formula, space group, case, theory, calculated bandgap energy [eV], expt.
RhAl₅, P4/mmm, -, OFR2, 0.0, -
beta-acetonitrile (C₂H₃N), -, at 6 GPa, PBEsol+D3(BJ), 5.5, -
hexagonal URe₂, -, -, HSE06, 0.0, -
YHCl₂, P6₃/mmc, -0.5% uniaxial strain along [1-100], rVV10, 4.0, -
K₂LiGaF₆, Fm3̄m, at 10 GPa, vdW-DF3-opt2, 7.0, -
Al₅N₂PAs₂, R3m, -, MS0, 0.0, -
chalcopyrite ZnGeAs2, I-42d, at 0.5 GPa, HSE06, 1.1, ZnGeAs2 (I-42d) at ambient pressure: band gap 1.15 eV
SrMg₂Ag₄, I4/mmm, +1% uniaxial strain along [110], HSE06, 0.0, -
InGa₆Sb₄As₃, R3m, -, HSE06, 0.0, -
K₂Cu₃Br₅, C2/m, -, HLE17, 3.0, -
γ-FeSi₂, -, -, r²SCAN-L, 0.0, "FeSi2 (β, Cmce): band gap 0.85 eV (direct)"
Ag6AsPO8, R3, "-4.5% biaxial strain in the (10-10) plane, other dimensions held", HSE06, 1.5, -
Ti₃Pt₃GeSi₂, Imm2, -, PBEsol, 0.9, -
C₁₆H₂₂O₈, P1̄, at 2 GPa, LDA, 2.5, -
PdAu₂InBi, P3m1, -, PBEsol, 0.0, -
C₆H₈Cl₂N₂Ni, P2/c, at 6 GPa, HSE06, 3.5, -